Within r²SCAN-L, PbCd$_{2}$SnSe$_{4}$ (space group C2) (remark: doubtful: it includes the strain energy of another functional's geometry) is found to have an energy relative to the Pmmm order of -25.62 meV/atom.
In experiments on TiAl2 (HfGa2 type, I41/amd) at ambient pressure, a = 3.976, c = 24.36 Å. In experiments on TiAl2 (I41/amd) at ambient pressure, the density is 3.512 g/cm³ (X-ray density). Within r2SCAN meta-GGA, TiAl$_{2}$ (space group I4$_{1}$/amd) (under an applied pressure of 15 GPa) is found to have a lattice constant a of 3.813 Å, a lattice constant c of 23.35 Å, a density of 3.985 g/cm³, a mean distance to the nearest neighbour of 2.642 Å, a shortest distance from Ti to its first shell of neighbours of 2.640 Å and a longest distance from Ti to its first shell of neighbours of 2.896 Å.
B20 chromium monogermanide (uniaxial strain ∥ [111]: +0.75%) was studied in SevenNet-l3i5 (machine-learned potential), where its energy relative to the unstrained cell equals 0.427 meV/atom and its uniaxial stress, positive in tension equals 1.352 GPa.
Within SevenNet-0 (machine-learned potential), CuAuSn$_{6}$ (space group R-3) is found to have a formation energy of -0.06 eV per atom.
Y$_{3}$TaO$_{7}$ (space group Cmcm) (+6.75% [001]/[100] shear strain) was studied in HSE06 hybrid DFT, where its calculated band gap equals 4.97 eV.
Within r2SCAN meta-GGA, Lu$_{3}$ScHfN$_{4}$ (space group Cm) is found to have a shortest distance from Sc to its first shell of neighbours of 2.181 Å and a longest distance from Sc to its first shell of neighbours of 2.430 Å.
K2CeAg2S4 (space group #12) (-1.5% [001] uniaxial strain) was studied in r2SCAN meta-GGA, where its lattice constant a equals 14.96 Å, its lattice constant b equals 4.142 Å, its lattice constant c equals 7.534 Å, its density equals 4.263 g/cm³, its mean distance to the nearest neighbour equals 2.708 Å and its shortest distance from Ce to its first shell of neighbours equals 2.765 Å.
When La5Pb4 (Pnma) is measured, the formation enthalpy is -622 kJ/mol, or -0.716 eV per atom (give or take 0.022, at 300 K, by direct isoperibol calorimetry). La5Pb4 (space group C2/m) was studied in BEEF-vdW (remark: doubtful: it includes the strain energy of another functional's geometry), where its formation energy equals -0.53 eV per atom.
Within PBEsol+SOC, ScCoC$_{2}$ (space group Amm2) is found to have a calculated band gap of 0.00 eV.
Ta$_{4}$Co$_{3}$Ni (space group Amm2) was studied in r2SCAN meta-GGA (remark: without LO-TO splitting), where its highest zone-center phonon frequency equals 240 cm⁻¹.
Ti$_{2}$Cu$_{6}$B (space group Fm-3m) was studied in r2SCAN meta-GGA, where its density equals 7.329 g/cm³, its mean distance to the nearest neighbour equals 2.163 Å, its lattice constant a equals 7.618 Å and its mean distance from the Cu site to its first shell of neighbours equals 2.011 Å.
TiSnTaS$_{6}$ (space group P3m1) was studied in optB88-vdW (remark: doubtful: it includes the strain energy of another functional's geometry), where its formation energy equals -1.09 eV per atom.